γ''-FeN, +1.2% isotropic strain within the (001) plane by DFT (PBEsol) → D(E) averaged from about 0.2 eV below to about 0.2 eV above EF 0.658 states/eV per atom, average electron speed at the Fermi level 3.631 10⁵ m/s, strain-induced change in total energy 1.774 meV/atom, half-trace of the in-plane stress tensor (compression negative) 2.964 GPa
PdCrO2 (space group C2/m), -1.5% uniaxial strain parallel to [010] by DFT (PBE) (remark: doubtful: the average over energy may be far from the value at the Fermi level itself, and can even change the other way) → D(E) averaged from about 0.4 eV below to about 0.4 eV above EF 0.337 states/eV per atom
Y3Si6N11 (space group P4bm) by mBJ → calculated Eg (direct) 4.288 eV
Hf2NbO6 (space group P-3m1) by MACE-MPA-0 (machine-learned potential) → GH 101.1 GPa, E_VRH 269.9 GPa, elastic stiffness coefficient c11 414.0 GPa, elastic stiffness coefficient c12 180.4 GPa, elastic stiffness coefficient c13 234.0 GPa, elastic stiffness coefficient c33 324.6 GPa
Pb2F3Cl (space group R3m) by DFT (PBEsol) → lowest q = 0 optical phonon frequency ν_opt (minus sign if imaginary) 38.25 cm⁻¹, average high-frequency dielectric constant 3.676, direction-averaged n(0) 1.917, refractive index difference ne − no 0.021
BiSb3Se2Te4, sheet by DFT (PBEsol) → electron affinity χ 4.44 eV
C14 Be2Cr, -1.6% isotropic strain within the (10-10) plane by DFT (PBE) (remark: doubtful) → cell parameter along the c axis 6.796 Å, volumetric mass density 4.497 g/cc, average nearest-neighbor distance 2.179 Å, minimum first-shell distance around Cr 2.432 Å, distance from chromium to the furthest atom in its first coordination sphere 2.612 Å, lattice strain Δd/d0 of the (10-10) planes 0.657 % [measured: unstrained Be2Cr (C14, P63/mmc): a = 4.26, c = 6.96 Å; unstrained Be2Cr (P63/mmc): density 4.245 g/cm³ (X-ray density)]
alpha-CaF2, -1.2% isotropic strain within the (001) plane by rev-vdW-DF2 → strain-induced change in total energy 1.964 meV/atom, half-trace of the in-plane stress tensor (compression negative) -2.232 GPa
MnCoSb2As2 (space group Pm), 12 GPa by DFT (PBE) → distance from manganese to the furthest atom in its first coordination sphere 2.535 Å, relative change in volume ΔV/V0 -11.71 %
WSnS2Te2 (space group Cm) by PBE+D3(BJ) → volume per atom 23.5 Å3/atom
Ta2O5 (space group Pmmn), -2.25% isotropic strain within the (100) plane by rev-vdW-DF2 → harmonic average of the effective mass of holes over crystal directions 2.002 m0
BiSe2 (space group P6_3/mmc) by PBE+D3(BJ) → volumetric mass density 7.584 g/cc, average nearest-neighbor distance 2.931 Å, unit cell dimension a 3.992 Å, cell parameter along the c axis 11.64 Å, minimum nearest-neighbour distance for Bi 2.931 Å
m-HfO2 by WC → volume per atom 11.4 Å3/atom [measured: volume 11.53 Å³/atom (diffraction)]
InAuO (space group P4/mmm) by WC (remark: doubtful: it relaxed to a cell whose proportions differ from the given one's by over 8%) → volume per atom 17.3 Å3/atom
Au2Se3 (space group Fdd2) by DFT (PBE) → volume per atom 24.6 Å3/atom
CdZn5SeTe5 (space group P3m1), +2.4% biaxial strain parallel to (11-20), zero out-of-plane strain by DFT (PBEsol) → strain-induced change in total energy 11.16 meV/atom, half-trace of the in-plane stress tensor (compression negative) 2.534 GPa